Simulation summary

1. CaI₂ (space group Pnma, No. 62): DFT-HSE06 lattice parameter a 15.38 Å, lattice constant b 4.595 Å, lattice parameter c 7.361 Å, mass density 3.752 g/cc, average nearest-neighbor distance 3.143 Å; vs experiment: CaI2 (P-3m1): density 4 g/cm³ (298 K)
2. Mn₃Pt₅ (space group P2/m, No. 10): DFT-r2SCAN lattice parameter a 5.489 Å, lattice constant b 3.951 Å, lattice parameter c 5.494 Å, mass density 15.90 g/cc, average nearest-neighbor distance 2.713 Å, β (conventional cell) 91.29 °
3. C₁₂H₄I₄O₂S₄ (space group P1̄, No. 2), at 4 GPa: r2SCAN+rVV10 lattice parameter a 6.524 Å, lattice constant b 6.921 Å, lattice parameter c 9.376 Å, mass density 3.671 g/cc, average nearest-neighbor distance 1.423 Å, shortest H–neighbor distance in the first coordination shell 1.077 Å; vs experiment: C12H4I4O2S4 (P-1): a = 7.1, b = 7.729, c = 9.751 Å (single crystal, 300 K, synchrotron single-crystal X-ray diffraction, on the paper's own axes)
4. Cu₆GaSb (space group Pmm2, No. 25), at 15 GPa: DFT-r2SCAN lattice parameter a 4.118 Å, lattice constant b 5.270 Å, lattice parameter c 4.471 Å, mass density 9.803 g/cc, average nearest-neighbor distance 2.513 Å, shortest Ga–neighbor distance in the first coordination shell 2.516 Å
5. Ga₃AlN₃P (space group R3m, No. 160), -1.5% biaxial strain in the (0001) plane: DFT-HSE06 lattice parameter a 6.557 Å, lattice parameter c 8.282 Å, mass density 4.994 g/cc, average nearest-neighbor distance 1.979 Å, shortest P–neighbor distance in the first coordination shell 2.188 Å, maximum first-shell bond length around phosphorus 2.224 Å
6. Sn₈Ge₇Si (space group P3m1, No. 156), +1% biaxial strain in the (11-20) plane: DFT-r2SCAN lattice parameter a 4.339 Å, lattice parameter c 28.78 Å, mass density 5.304 g/cc, average nearest-neighbor distance 2.615 Å, shortest Si–neighbor distance in the first coordination shell 2.616 Å, maximum first-shell bond length around silicon 2.647 Å
7. TaRh2 (space group Cmmm), +0.75% biaxial strain in the (100) plane: DFT-r2SCAN lattice parameter a 3.885 Å, lattice constant b 12.10 Å, lattice parameter c 3.842 Å, mass density 14.23 g/cc, average nearest-neighbor distance 2.698 Å, shortest Rh–neighbor distance in the first coordination shell 2.676 Å
8. CdPb₄Se₂Te₃ (space group C2/m, No. 12), at 1.5 GPa: DFT-r2SCAN lattice parameter a 14.63 Å, lattice constant b 4.453 Å, lattice parameter c 10.80 Å, mass density 8.087 g/cc, average nearest-neighbor distance 2.997 Å, mean Pb-site bond distance (CN = 6) 3.166 Å
9. V₆PtAl (space group Pm3̄, No. 200): DFT-r2SCAN lattice parameter a 4.781 Å, mass density 8.017 g/cc, average nearest-neighbor distance 2.452 Å
10. Mo₄IrCoSi₂ (space group P4̄m2, No. 115): DFT-PBEsol lattice parameter a 4.259 Å, lattice parameter c 6.045 Å, mass density 10.46 g/cc, average nearest-neighbor distance 2.592 Å
11. Ge7Si6C (space group R3m), at 4 GPa: DFT-r2SCAN lattice parameter a 3.779 Å, lattice parameter c 65.02 Å, mass density 4.267 g/cc, average nearest-neighbor distance 2.268 Å, shortest C–neighbor distance in the first coordination shell 1.888 Å, maximum first-shell bond length around carbon 1.888 Å
12. La₃AsS₃ (space group P2₁/m, No. 11), -1.6% uniaxial strain along [001]: DFT-HSE06 lattice parameter a 8.170 Å, lattice constant b 4.354 Å, lattice parameter c 11.49 Å, mass density 4.849 g/cc, average nearest-neighbor distance 2.837 Å, shortest La–neighbor distance in the first coordination shell 2.719 Å
13. GaIn5As3Sb3 (space group Pmm2): DFT-r2SCAN lattice parameter a 4.424 Å, lattice constant b 13.31 Å, lattice parameter c 6.264 Å, mass density 5.554 g/cc, average nearest-neighbor distance 2.652 Å, shortest Sb–neighbor distance in the first coordination shell 2.646 Å
14. BaIrRhO₆ (space group P312, No. 149), at 8 GPa: DFT-r2SCAN lattice parameter a 5.240 Å, lattice parameter c 5.200 Å, mass density 7.096 g/cc, average nearest-neighbor distance 2.002 Å, shortest O–neighbor distance in the first coordination shell 1.928 Å, maximum first-shell bond length around oxygen 1.944 Å
15. Cd₂Sn₂AsSb₃ (space group C2, No. 5), -1.5% biaxial strain in the (100) plane: DFT-r2SCAN lattice parameter a 14.37 Å, lattice constant b 6.389 Å, lattice parameter c 6.357 Å, mass density 5.700 g/cc, average nearest-neighbor distance 2.711 Å, shortest As–neighbor distance in the first coordination shell 2.649 Å
16. InGaSSe, sheet: DFT-r2SCAN lattice parameter a 3.830 Å, lattice constant b 10.46 Å, average nearest-neighbor distance 2.427 Å, thickness between the outermost atoms 3.136 Å, shortest Ga–neighbor distance in the first coordination shell 2.351 Å, maximum first-shell bond length around gallium 2.609 Å